compound & symmetry & system & expt. & functional & remark & result \\
\hline
M-yttrium tantalate & - & - & formation enthalpy = -2067 kJ/mol (powder, 298 K, oxide melt solution calorimetry) & LAK & doubtful: it includes the strain energy of another functional's geometry & formation energy -3.7 eV per atom \\
MgSiCl$_6$ & R-3 & - & - & evGW0@r²SCAN & - & calculated smallest direct gap 6.166 eV \\
C$_2$N$_2$Se$_3$ & Pnma & - & - & LDA & doubtful: it includes the strain energy of another functional's geometry & formation energy 0.5 eV per atom \\
rubidium zirconium titanium arsenide (Rb$_4$ZrTiAs$_4$) & I222 & on the lattice of Rb4ZrTiSb4 & - & r2SCAN & - & elastic Debye temperature 129.1 K \\
C$_{30}$H$_{18}$ & C2/c & at 6 GPa & - & HSE06+D3 & - & longest distance from H to its first shell of neighbours 1.080 Å; change in volume -20.94 % \\
YLuIn2O6 & P-3m1 & - & - & PBEsol & - & mean electron effective mass 0.30 electron masses \\
technetium hexafluoride (TcF$_6$) & R-3 & at 1 GPa & - & rVV10 & - & density of states within about 0.2 eV of the Fermi level 1.671 states/eV per atom \\
CuGe$_2$SeTe$_2$ & Imm2 & - & - & r2SCAN & - & volume 26 Å³ per atom \\
zirconium tungsten vanadium carbide (ZrWV$_2$C$_4$) & C2/m & - & - & PET-OMat-S (machine-learned potential) & - & lowest optical phonon at the zone centre (negative if imaginary) 61.16 cm⁻¹ \\
potassium sodium thallium chloride (KNaTl$_2$Cl$_8$) & I-4 & -3% uniaxial strain along [100] & - & r2SCAN & doubtful & hole mass (harmonic mean over directions) 1.952 m_e \\
C$_{32}$H$_{16}$O$_6$ & P2$_1$/c & at 1 GPa & C32H16O6 (P21/c) at ambient pressure: volume = 10.56 Å³/atom (diffraction) & HSE06+D3(BJ) & - & volume 10 Å³ per atom \\
Co$_6$BPb$_2$ & P-62m & - & - & vdW-DF-cx & - & net magnetic moment 0.7 μB per atom \\
alpha-Sr$_2$VO$_4$ & I4/mmm & -1.5% biaxial strain in the (100) plane & unstrained Sr2VO4 (I4/mmm): volume = 13.22 Å³/atom (diffraction) & PBEsol & - & volume 13 Å³ per atom \\
intermetallic Ba$_2$Mg$_4$PbSn$_3$ & P-4m2 & on the lattice of Ba2Mg4GaSn3 & - & MGGAC & - & density of states within about 0.2 eV of the Fermi level 0.115 states/eV per atom \\
intermetallic Y$_2$Co$_4$In$_3$ & P-3m1 & - & - & r2SCAN & doubtful: it includes the strain energy of another functional's geometry & formation energy -0.1 eV per atom \\
Co2PdSiO4 & Fmm2 & -1.5% biaxial strain in the (001) plane & - & r2SCAN & - & largest spin moment on one atom 2.533 μB; energy relative to the unstrained cell 2.703 meV/atom; mean in-plane stress, positive in tension -2.371 GPa \\
intermetallic GdCoAl$_2$ & Cmmm & - & - & PBEsol & - & formation energy -0.5 eV per atom \\
tin zinc selenide (SnZnSe$_2$) & I-42d & - & - & HSE06@PBE & - & calculated smallest direct gap 1.399 eV \\
Cs2LiTiCl6 & P-3m1 & - & - & PBEsol & - & net magnetic moment 0.1 μB per atom \\
C$_{20}$H$_{14}$N$_2$S$_6$ & P2$_1$/c & - & a = 11.984, b = 4.793, c = 18.29 Å (single crystal, 271 K, single-crystal X-ray diffraction, on the paper's own axes) & r²SCAN+D3(BJ) & - & lattice constant a 11.90 Å; lattice constant b 4.674 Å; lattice constant c 18.10 Å; density 1.619 g/cm³; mean distance to the nearest neighbour 1.238 Å; β of the conventional cell 104.7 ° \\
tungsten molybdenum telluride (WMo$_2$Te$_6$) & C2/m & +2.4% biaxial strain in the (001) plane, other dimensions held & - & r²SCAN+rVV10 & - & energy relative to the unstrained cell 7.741 meV/atom; mean in-plane stress, positive in tension 1.839 GPa \\
YBiO$_2$Se & Cmcm & -1.2% biaxial strain in the (100) plane & - & PBEsol & - & mean electron effective mass 0.54 electron masses \\
C$_{14}$H$_{12}$CoN$_2$O$_{10}$ & P-1 & at 8 GPa & - & mTASK & - & net magnetic moment 0.0 μB per atom \\
BaAgCuBi2 & P4/nmm & - & - & PET-MAD-S 1.6 (machine-learned potential) & without LO-TO splitting & highest zone-center phonon frequency 161 cm⁻¹ \\